First-principles data

Within r²SCAN+SOC, Bi2CeLi3 (P-3m1, No. 164) (-0.75% isotropic strain within the (10-10) plane) is found to have a net moment of 0.17 μB/atom.
Within hybrid DFT (HSE06), Mn3SnAs (P-4m2) is found to have a net moment of 0.00 μB/atom.
Within DFT (r2SCAN), fct iron platinum (+1% axial strain in the [100] direction) is found to have a net moment of 1.79 μB/atom. As measured, unstrained FePt (P4/mmm) has a net moment of 1.7 μB/atom.
Pt2Ti2Mg (Immm, No. 71) (with the lattice vectors of MgSc2Pt2) was studied in DFT-PBEsol, where its net moment equals 0.14 μB/atom.
Fe2Pb2OS2F2 (I4/mmm, No. 139) was studied in BEEF-vdW, where its net moment equals 0.89 μB/atom.
FeCo2 (C2/c, No. 15) (+2.4% axial strain in the [010] direction) was studied in DFT (r2SCAN), where its net moment equals 2.06 μB/atom.
Within DFT (LDA), HfMnAu4 (C2/m) is found to have a net moment of 0.69 μB/atom.
LaFe2Ga2 (I4/mmm) was studied in DFT (LDA), where its net moment equals 0.68 μB/atom.
Within TASK, MoNaCsCl6 (P312, No. 149) (-1.2% isotropic strain within the (0001) plane) is found to have a net moment of 0.22 μB/atom.
Co3Ni (Pmmm, No. 47) was studied in BLYP, where its net moment equals 1.35 μB/atom.
Within DFT (r2SCAN), Al2PdIr2FeTi2 (P-4m2, No. 115) (-1% isotropic strain within the (001) plane) is found to have a net moment of 0.10 μB/atom.
NiPt (R-3m) was studied in PBEsol+SOC, where its net moment equals 0.46 μB/atom. Experimentally, Ni0.5Pt0.5 (alloy, Fm-3m) has a saturation moment per atom of 0.22 μB (average moment per atom).
Within hybrid DFT (HSE06), WVZr4N6 (C2/m, No. 12) (remark: not the ground state) is found to have a net moment of 0.22 μB/atom.
Within r²SCAN+D3(BJ), AlTi4 (I4/m, No. 87) (with the lattice vectors of Zr4Al) is found to have a net moment of 0.41 μB/atom.
Within hybrid DFT (HSE06), GaCo2Y3 (P4/mmm, No. 123) (-1.5% isotropic strain within the (001) plane) (remark: doubtful) is found to have a net moment of 0.24 μB/atom.
FeCaBa (P2_1/m, No. 11) was studied in DFT-PBEsol, where its net moment equals 0.68 μB/atom.